PBEsol run on TiHfCSi [Pmn2_1], +2.4% biaxial strain in the (001) plane finished: longest Ti–neighbour distance in the first coordination sphere = 2.704 Å, (001) out-of-plane strain = 0.072 %
PET-MAD-S 1.6 (machine-learned potential) run on copper indium disulfide (CuInS2) [R3m] finished: enthalpy of formation = -0.6 eV per atom [observed: CuInS2 (I-42d): formation enthalpy = -221.7 kJ/mol]